DFT results

1. stannite SnZnCu2Se4, palladium incorporated on the copper sublattice, 1 of 8 replaced: PBEsol+DMFT highest long-lived on-site d-electron moment in the paramagnetic (PM) phase 0.020 μB, highest instantaneous on-site magnetic moment of the d electrons 0.445 μB
2. Nb2Ti2C3N (R-3m): HISS theoretical VBM–CBM gap 0.00 eV
3. Bi3Pd4 (I4/mmm), neutral carbon interstitial, supercell of 35 atoms, under palladium-rich conditions: GGA-PBEsol (remark: doubtful) formation energy 3.97 eV
4. wurtzite-stannite ZnAg2GeS4: HSE03 theoretical VBM–CBM gap 1.70 eV; vs lab value: ZnAg2GeS4 (phase not stated): band gap = 2.5 eV (powder)
5. SnSTe (P2_1/c): HSE06+D3(BJ) median optical transition energy 5.058 eV
6. In2Te (P-3m1): GGA-PBEsol average volume per atom 29.7 Å3/atom
7. VHf6CN6 (I4/mmm): optB88-vdW D(E) averaged from about 0.4 eV below to about 0.4 eV above EF 0.384 states/eV per atom
8. BaPtGe3 (I4mm): GGA-PBEsol average volume per atom 21.1 Å3/atom; vs lab value: volume = 21.31 Å³/atom (293 K, diffraction)
9. Ta2HfGe2(100) slab (P4/mbm), 6.9-Å-thick slab: DFT-LDA work function 4.72 eV
10. Zr5Sc4 (I4/mmm): GGA-PBEsol average volume per atom 22.6 Å3/atom
11. BSe (R3m): HSE06+D3 CBM effective mass 0.36 m_0
12. PdIr2Si2 (P4/mbm), neutral iridium vacancy defect, 40-atom supercell, elemental reference states: r2SCAN+SOC (remark: doubtful: it includes the strain energy of another functional's geometry) formation energy 1.07 eV
13. AlZnCa4 (P4/mmm): MACE-MPA-0 (machine-learned potential) lowest q = 0 optical phonon frequency ν_opt (minus sign if imaginary) 59.85 1/cm
14. Ti5MgN6(010) slab (C2/m), 4.5-Å-thick slab: r²SCAN work function 3.49 eV
15. AlPtHf (P-62m): rev-vdW-DF2 (remark: doubtful: the cells may differ in a second way, such as a distortion that only some of them made, so their differences needn't come from the stated change) D(E) averaged from about 0.4 eV below to about 0.4 eV above EF 0.336 states/eV per atom
16. Ge5Te6 (C2/m): DFT-LDA D(E) averaged from about 0.4 eV below to about 0.4 eV above EF 0.525 states/eV per atom
17. Ac2NOCl (P3m1), neutral actinium vacancy defect (next to 1 N and 3 O), 30-atom supercell, elemental reference states: GAM (remark: doubtful: it includes the strain energy of another functional's geometry) formation energy 6.56 eV
18. hexagonal LiO (P6_3/mmc), arsenic incorporated on the oxygen sublattice, As doping level: 25%: DFT-LDA (remark: doubtful: the moment doesn't fit the electron count, so bands are partly filled on this k-mesh) theoretical gap between the highest occupied and lowest unoccupied levels 0.000 eV
19. NaC (Immm): HSE cell length a 4.151 Å, b lattice parameter 5.396 Å, length of lattice vector c 6.330 Å, crystal density 1.640 g cm⁻³, average nearest-neighbor distance 1.920 Å, minimum distance between any two atoms 1.251 Å; vs lab value: a = 4.189, b = 5.386, c = 6.401 Å (diffraction, on the paper's own axes); NaC (I41/acd): density = 1.575 g/cm³ (288 K)
20. Mg4Se2IBr3 (Cm): PET-OMAD-S+D3(BJ) (machine-learned potential) average volume per atom 23.5 Å3/atom
21. CuB2C8N8, neutral carbon vacancy defect (site 1 of 3) in a sheet, 19-atom supercell, elemental reference states: DFT-LDA (remark: doubtful: it includes the strain energy of another functional's geometry) formation energy 2.22 eV
22. Ga2ZnBa8 (C2/m): PET-OMat-S (machine-learned potential) average volume per atom 44.5 Å3/atom
23. Ti4O5 (I4/m), selenium incorporated on the oxygen sublattice (5-fold site), 1 of 20 replaced: GGA-PBEsol D(E) averaged from about 0.4 eV below to about 0.4 eV above EF 0.477 states/eV per atom
24. Co3IrRu (Imm2): GGA-PBEsol average volume per atom 11.6 Å3/atom
25. Zr2Br5Cl (Amm2), niobium incorporated on the zirconium sublattice, 1 of 8 replaced: r2SCAN+rVV10 (remark: doubtful: it includes the strain energy of another functional's geometry) ΔE_sub 2.62 eV
26. Co2Ir3Ru2 (C2/m): GGA-PBEsol average volume per atom 12.9 Å3/atom
27. GaZnFe2 (P4/mmm), neutral iron vacancy defect, 32 atoms/cell: PBEsol+DMFT highest long-lived on-site d-electron moment in the paramagnetic (PM) phase 1.976 μB, highest instantaneous on-site magnetic moment of the d electrons 2.385 μB
28. Tl2HSBr(100) slab (P2_1/m), 6.0-Å-thick slab: HSE theoretical VBM–CBM gap 2.98 eV
29. Pd5Se (P-1): GGA-PBEsol D(E) averaged from about 0.4 eV below to about 0.4 eV above EF 0.740 states/eV per atom, shear modulus (VRH average) 43.19 GPa, Young's modulus E in the Hill approximation 119.8 GPa, Poisson's ratio (Hill) 0.387, vL (polycrystal) 4.556 km s⁻¹, aggregate shear-wave velocity VS 1.953 km s⁻¹
30. YLF (YLiF4), neutral yttrium-on-lithium antisite defect, 24-atom supercell, elemental reference states: r²SCAN formation energy 3.42 eV
31. MnIrCl6 (C2), sheet, 2 layers: DFT-LDA theoretical VBM–CBM gap 0.00 eV
32. Ta6Cu3Pd (Amm2): r²SCAN D(E) averaged from about 0.4 eV below to about 0.4 eV above EF 0.588 states/eV per atom, mixing enthalpy with respect to I4/mmm Ta3Pd2 and I4/mmm Ta3Cu2 -14.73 meV/atom